Simulation summary

| compound | space group | case | theory | remark | valence band maximum below the vacuum level [eV] | observed |
|---|---|---|---|---|---|---|
| In2GaSe3 | P1 | sheet, 2 layers | PBE+D3(BJ) | - | 5.57 | - |
| WSeTe | - | sheet | GGA-PBE | doubtful | 4.60 | - |
| GeSiSn2 (11-20) surface | R3m, No. 160 | H-capped slab of thickness 6.4 Å | HSE | - | 5.07 | - |
| GaInS3 (11-20) surface | R3c, No. 161 | thickness t = 12.9 Å | GGA-PBE | - | 6.32 | - |
| GaAlS3 | C2/m | (010) surface, 3.6 Å film | PW91 | - | 5.52 | - |
| Ge3Sn (11-20) surface | R3m, No. 160 | H-capped slab of thickness 8.3 Å | GGA-PBE | - | 4.46 | - |
| hexagonal BiNa3 (0001) surface | P6_3/mmc, No. 194 | thickness t = 19.3 Å | HSE | - | 3.12 | - |
| SSeW | P-3m1, No. 164 | 2D sheet, 1L nanosheet | SCAN | doubtful | 5.23 | - |
| H2Sr | - | thin film exposing the (001) face, about 14 Å thick, with bromine in place of the outermost hydrogen | PBE+D3(BJ) | - | 5.91 | - |
| CdMgSSe (11-20) surface | R3m, No. 160 | thickness t = 4.2 Å | HSE06@PBE | - | 6.91 | - |
| cristobalite-type BAsO4 | I-4 | (100) surface, 6.9 Å film | PBE+D3(BJ) | - | 7.04 | - |
| rutile O2Sn (100) surface | - | thickness t = 11.9 Å | PBEsol+D3(BJ) | - | 8.06 | O2Sn (rutile, P42/mnm): ionisation energy = 8.5 eV |
| In2STe | - | 2D sheet | HSE | - | 5.71 | - |
| wurtzite InSb (11-20) surface | - | thickness t = 11.4 Å | HSE | - | 5.06 | InSb (F-43m): ionisation energy = 4.8 eV (photoemission threshold) |
| CaAl2Si2-type As2BaCd2 (10-11) surface | - | thickness t = 13.9 Å | GGA-PBEsol | - | 4.34 | - |
| O2Si (010) surface | Cc, No. 9 | thickness t = 8.8 Å | PBE0@PBE | - | 8.36 | O2Si (amorphous): ionisation energy = 9.4 eV |
| INZr | R-3m, No. 166 | 2D sheet, 1L nanosheet | optB88-vdW | - | 5.46 | - |
| wurtzite ZnSe | P63mc | (11-20) surface, 4.0 Å film | HSE06@PBE | - | 6.71 | ZnSe (F-43m): ionisation energy = 6.7 eV (sum of band gap and electron affinity) |
| LuScNi2Sb2 | R3m | (11-20) surface, 4.3 Å film | GGA-PBE | - | 3.56 | - |
| CdH4O4Zn | P2/m, No. 10 | 2D sheet, layer count 2 | r²SCAN+D3(BJ) | - | 4.26 | - |
| BiSbSeTe2 | C2/m, No. 12 | 2D sheet, 1L nanosheet | r²SCAN+D3(BJ)-ATM | - | 5.27 | - |
| C2Si (11-20) surface | P3m1, No. 156 | thickness t = 8.8 Å | r²SCAN | - | 4.99 | - |
| Se3TeW2 | Pmn2_1, No. 31 | 2D sheet, 1L nanosheet | LDA | doubtful | 5.02 | - |
| 3C-CSi (110) surface | F-43m, No. 216 | H-capped slab of thickness 7.7 Å | GGA-PBEsol | - | 5.11 | - |
| AlAs5GaIn3 (010) surface | Cm, No. 8 | thickness t = 4.2 Å | GGA-PBEsol | - | 5.23 | - |
| OSn | Pmn2_1, No. 31 | 2D sheet, layer count 2 | PBE+D3(BJ) | - | 5.13 | OSn (P4/nmm): ionisation energy = 4.65 eV (film, p-type, measured in air, photoelectron spectroscopy in air) |
| Br6Mg2Sn | C2/m, No. 12 | 2D sheet, 1L nanosheet | PBE+D3 | - | 6.30 | - |
| epsilon-GaTe | - | 2D sheet, layer count 2 | r²SCAN+D4 | doubtful | 5.03 | GaTe (C2/m): ionisation energy = 4.95 eV |
| As2In5P3 (11-20) surface | R3m, No. 160 | thickness t = 8.4 Å | GGA-PBEsol | - | 5.10 | - |
| rhombohedral GeSe (11-20) surface | R3m, No. 160 | thickness t = 11.7 Å | HSE06@PBE | - | 5.06 | GeSe (orthorhombic (GeS-type, Pnma)): ionisation energy = 5.47 eV (photoemission) |
| AlB2N3 | Cm | (010) surface, 6.6 Å film | GGA-PBE | - | 4.98 | - |
| GeN4Si2 (010) surface | P2_1/m, No. 11 | thickness t = 7.5 Å | GGA-PBEsol | - | 5.86 | - |